Computed values

Nb3Co2Si (Fd-3m)
functional: r2SCAN
formation energy: -0.34 eV per atom

BiNaO$_{2}$ (C2/c, No. 15)
functional: r2SCAN+rVV10
formation energy: -1.52 eV per atom

AlGa$_{3}$N$_{4}$ (Cm, No. 8)
functional: B3LYP
formation energy: -0.79 eV per atom

Be$_{2}$Co$_{3}$B (Cmcm, No. 63)
functional: r2SCAN
formation energy: -0.15 eV per atom

CrPTe$_{3}$ (C2/m, No. 12)
functional: r2SCAN+rVV10
formation energy: -0.17 eV per atom

SrLiSb (Pnma, No. 62)
functional: optB86b-vdW
formation energy: -1.02 eV per atom

Ba4Se3S (I4/mmm)
functional: r2SCAN+rVV10
formation energy: -2.40 eV per atom

Sn$_{3}$PdLa (I4mm, No. 107)
functional: r2SCAN
formation energy: -0.65 eV per atom

BST50 (BaSrTi$_{2}$O$_{6}$) (I4mm, No. 107)
functional: HSE06
formation energy: -3.24 eV per atom

CdBi$_{4}$Se$_{7}$ (P$\bar{3}$m1, No. 164)
functional: r2SCAN+rVV10
formation energy: -0.48 eV per atom

ZnHg$_{2}$Se$_{3}$ (Cc, No. 9)
functional: HSE06
formation energy: -0.50 eV per atom

bismuth sulfate (Bi$_{2}$(SO$_{4}$)$_{3}$) (C2/c, No. 15)
functional: HSE06
formation energy: -1.39 eV per atom
experimental value: Bi2(SO4)3 (phase not stated): formation enthalpy = -2544.3 kJ/mol (298 K)

Al$_{3}$YN$_{4}$ (Cm, No. 8)
functional: r2SCAN
formation energy: -1.44 eV per atom

Sc2ZrAg (P4/mmm)
functional: r2SCAN
formation energy: -0.12 eV per atom

Zn$_{3}$K$_{2}$Se$_{4}$ (Ibam, No. 72)
functional: HSE06
formation energy: -1.04 eV per atom

AlNi$_{15}$Fe$_{4}$ (P4/mmm, No. 123)
functional: r2SCAN
formation energy: -0.19 eV per atom

GaSr$_{2}$ (C2/m, No. 12)
functional: r2SCAN+rVV10
formation energy: -0.32 eV per atom

PbCu$_{6}$O$_{8}$Se$_{2}$Cl$_{5}$ (C2/m, No. 12)
functional: r2SCAN+U
formation energy: -0.92 eV per atom

hafnium silicate (HfSiO$_{4}$) (I4$_{1}$/amd, No. 141)
functional: PBE0
formation energy: -3.32 eV per atom
experimental value: formation enthalpy = -2050 kJ/mol (powder, 298 K, drop solution calorimetry)

PdMnSO$_{6}$ (P$\bar{3}$1c, No. 163)
functional: r2SCAN+U
formation energy: -1.12 eV per atom

Sm3AlO6 (Cmc21)
functional: r2SCAN
formation energy: -3.66 eV per atom

dithallium tritelluride (Tl$_{2}$Te$_{3}$) (C2/c, No. 15)
functional: vdW-DF-cx
formation energy: -0.17 eV per atom
experimental value: formation enthalpy = -90.2 kJ/mol (at 298 K, by electromotive force measurements)

Li4Pd3Cu2 (P-1)
functional: r2SCAN
formation energy: -0.28 eV per atom

Ru$_{2}$LaC$_{2}$ (Fddd, No. 70)
functional: r2SCAN
formation energy: -0.20 eV per atom